Computed values

Compound  Symmetry  System  Functional  Volume per atom [A^3/atom]  experiment
TiZrSeTe3  P3m1  -  r²SCAN+rVV10  28.3  -
PdPtSn4  P4/mmm  -  mBEEF  22.3  -
L12 TiPt3  Pm-3m  +1% axial strain in the [111] direction  r2SCAN  15.1  unstrained TiPt3 (Pm-3m): volume = 14.80 Å³/atom (diffraction)
TaNi6Sn  P4/mmm  -  HSE06  12.2  -
Ni3In  Pm-3m  -2.4% uniaxial strain along [001]  MACE-MPA-0 (machine-learned potential)  13.0  -
Cs2P2SO5  Imm2  -  r2SCAN  23.8  -
HfV2N3  P-6m2  -  MS2  9.5  -
ScIn2Ga2N5  R3m  -  MACE-MPA-0 (machine-learned potential)  14.1  -